* LiBO$_{2}$ (space group Pca2$_{1}$, #29): HSE06 volume 7.1 Å³ per atom [measured: LiBO2 (P21/c): volume = 9.26 Å³/atom (diffraction)]
* CsAuBrCl$_{2}$ (space group I4/mmm, #139): r2SCAN calculated band gap 0.90 eV
* half-Heusler LiZnAs (space group F-43m): r²SCAN+rVV10 net moment 0.00 μB per atom
* Li$_{2}$ZrWO$_{6}$ (space group R3, #146): r2SCAN volume 10.7 Å³ per atom
* CaMn$_{2}$F$_{6}$ (space group Pmn2$_{1}$, #31): r²SCAN+U net moment 0.00 μB per atom
* Fr2CdSnPo4 (space group C2): r2SCAN calculated least direct gap 1.21 eV
* EuSiO$_{3}$ (space group Pm-3m, #221): r2SCAN shear modulus 148 GPa, Young's modulus 358 GPa
* NiMnUO6 (space group P312): r²SCAN+U calculated band gap 1.33 eV
* C5H4OS2 (space group P-1): r²SCAN+D4 density 1.60 g/cm³
* HfAuAl (space group F-43m, #216): r2SCAN net moment 0.00 μB per atom
* LiMnTiBr$_{6}$ (space group P-1, #2): r²SCAN+U+rVV10 volume 26.2 Å³ per atom
* Ba$_{2}$Be$_{2}$HfO$_{6}$ (space group Immm, #71): r2SCAN energy of formation -3.21 eV per atom
* SiS$_{2}$ (space group Pna2$_{1}$, #33): HSE06+D3 calculated least direct gap 4.22 eV, density 2.47 g/cm³, energy above competing phases 33 meV/atom [measured: SiS2 (orthorhombic, Ibam): density = 2.02 g/cm³]
* MgVO$_{2}$ (space group R-3m, #166), element: V: PBEsol+U+V mean U by linear response 5.87 eV, mean V to the ligands by linear response 0.74 eV, d share of the valence-band top by PBEsol+U+V 75 %
* K$_{2}$(NH$_{3}$)H$_{2}$ (space group Cm, #8): PBE calculated band gap 3.49 eV
* PbHfO$_{3}$ (space group R3c, #161): r²SCAN+rVV10 calculated band gap 3.39 eV [measured: PbHfO3 (perovskite, Pbam): band gap = 3.4 eV (optical measurement)]